Computed values

Task: estimate the PBE+U result for C1 Cr10 Ga3 Gd1 (#42).
Answer: largest local spin magnetic moment μ_spin 6.910 Bohr magnetons

Task: estimate the r²SCAN result for Co1 O8 V2 Zn2 (#15).
Answer: largest local spin magnetic moment μ_spin 2.650 Bohr magnetons

Task: estimate the LAK result for O4 Ta1 Ti1 (#109).
Answer: largest local spin magnetic moment μ_spin 0.838 Bohr magnetons

Q: What does PBE give for Ag2 Al1 As1 Co2 (#156) (uniaxially strained by +3% along [0001]) (remark: doubtful)?
A: The largest local spin magnetic moment μ_spin is 0.000 Bohr magnetons.

Task: estimate the PBEsol result for Cr1 Mo2 N4 Nb1 (#10) (remark: doubtful).
Answer: largest local spin magnetic moment μ_spin 0.346 Bohr magnetons

Q: What does WC give for an atomically thin sheet of Cl1 I1 Ni1?
A: The largest local spin magnetic moment μ_spin is 1.319 Bohr magnetons.

Q: What does PBEsol give for olivine LiMnPO4 (remark: not the ground state)?
A: The largest local spin magnetic moment μ_spin is 4.502 Bohr magnetons.
As measured, LiMnPO4 (Pnma) has an ordered moment of 4.29 μB (for Mn).

Q: What does r²SCAN give for NaMn5F12 (Cmmm)?
A: The largest local spin magnetic moment μ_spin is 4.610 Bohr magnetons.

Q: What does LDA give for Se1 Te3 V1 W1 (#156)?
A: The largest local spin magnetic moment μ_spin is 0.600 Bohr magnetons.

Q: What does PBE+U give for Eu1 In3 Mg1 Pd1 (#11)?
A: The largest local spin magnetic moment μ_spin is 6.740 Bohr magnetons.

Task: estimate the PBE+U result for MgGdPb (Pnma).
Answer: largest local spin magnetic moment μ_spin 7.070 Bohr magnetons

Q: What does r²SCAN give for Li8MnO6 (R-3)?
A: The largest local spin magnetic moment μ_spin is 2.920 Bohr magnetons.

Q: What does PW91 give for Fe1 La1 O4 Sr1 (#63) (remark: doubtful)?
A: The largest local spin magnetic moment μ_spin is 3.115 Bohr magnetons.
Measurements on Fe1 La1 O4 Sr1 (K2NiF4 type, I4/mmm) find an ordered moment of 4.96 μB (single crystal, for Fe).

Q: What does PBE+U give for Li8VO5F (P63)?
A: The largest local spin magnetic moment μ_spin is 1.850 Bohr magnetons.

Task: estimate the PBE+U result for F9 In1 Mn1 Tl4 (#26).
Answer: largest local spin magnetic moment μ_spin 4.670 Bohr magnetons

Q: What does PBE give for spinel Sc2MnSe4?
A: The largest local spin magnetic moment μ_spin is 4.148 Bohr magnetons.
Experiment gives it an ordered moment of 3.57 μB (for Mn, 1.25 K, neutron powder diffraction).

Q: What does HSEsol give for S6 Se1 Sn2 Ta1 Te1 V1 (#156) (ε_biax = +1.6% in the (0001) plane)?
A: The largest local spin magnetic moment μ_spin is 1.649 Bohr magnetons.

Task: estimate the PBE+U result for F6 K1 Mn1 Na1 (#150).
Answer: largest local spin magnetic moment μ_spin 2.980 Bohr magnetons

Q: What does HSEsol give for 4H-BaSrMn2O6 (remark: not the ground state)?
A: The largest local spin magnetic moment μ_spin is 2.931 Bohr magnetons.

Task: estimate the HSEsol result for Cr2 K1 Na1 Se4 (#12) ((010)-layered antiferromagnetic order).
Answer: largest local spin magnetic moment μ_spin 3.080 Bohr magnetons

Task: estimate the PBE+U result for Co1 F4 Mn1 (#115).
Answer: largest local spin magnetic moment μ_spin 4.680 Bohr magnetons

Q: What does PBE+U give for F13 Mn4 Na1 (#82)?
A: The largest local spin magnetic moment μ_spin is 3.880 Bohr magnetons.

Q: What does LDA (VWN)+U give for MnBi2Te4 (R-3m)?
A: The largest local spin magnetic moment μ_spin is 4.523 Bohr magnetons.
When it is measured, the ordered moment is 4.04 μB (for Mn, 10 K, neutron powder diffraction).

Task: estimate the r²SCAN result for F7 Mn1 Pb1 Rb1 (#63).
Answer: largest local spin magnetic moment μ_spin 4.510 Bohr magnetons

Q: What does PBE+U give for B1 O5 Pb1 V1 (#144)?
A: The largest local spin magnetic moment μ_spin is 0.000 Bohr magnetons.

Q: What does PBE+U give for Mn2 Na4 O12 Ti3 (#147)?
A: The largest local spin magnetic moment μ_spin is 2.960 Bohr magnetons.

Task: estimate the vdW-DF-cx result for Mn1 N2 Si1 (#33) (FM state).
Answer: largest local spin magnetic moment μ_spin 4.438 Bohr magnetons

Task: estimate the r²SCAN result for Ga3 O6 V1 (#146).
Answer: largest local spin magnetic moment μ_spin 1.840 Bohr magnetons

Task: estimate the BLYP result for VCuCl2F (C2/m) (at 3 GPa).
Answer: largest local spin magnetic moment μ_spin 2.643 Bohr magnetons

Task: estimate the HSEsol result for LaFe3B4O12 (R32) (remark: not the ground state).
Answer: largest local spin magnetic moment μ_spin 4.275 Bohr magnetons

Task: estimate the PBE result for C2 Cr4 P1 Pt1 (#72).
Answer: largest local spin magnetic moment μ_spin 1.050 Bohr magnetons

Q: What does PBE give for B3 Si1 V1 (#14)?
A: The largest local spin magnetic moment μ_spin is 0.000 Bohr magnetons.